Computed values

| formula | symmetry | experiment | functional | max. atomic spin moment m_s [μ_B] |
|---|---|---|---|---|
| rhombohedral NiCrSr3O6 | R-3c | - | PBE+U | 2.030 |
| cubic manganese(IV) oxide | Fd-3m | MnO2 (P42/mnm): ordered moment 2.34 μB (for Mn) | hybrid DFT (HSE06) | 2.731 |
| orthorhombic V2CrCGe | Cmcm | - | DFT (PBE) | 1.210 |
| HfTaTi2O8 | Cmmm | - | DFT (PBEsol) | 0.327 |
| cubic Co2Cr3Si | Fd-3m | - | DFT (PBE) | 0.810 |
| Rb2MnS2 | Ibam | - | rVV10 | 4.179 |
| monoclinic TaNiLiO4 | C2 | - | PBE+U | 1.820 |
| EuReC2 | Cmcm | - | PBE+U | 6.670 |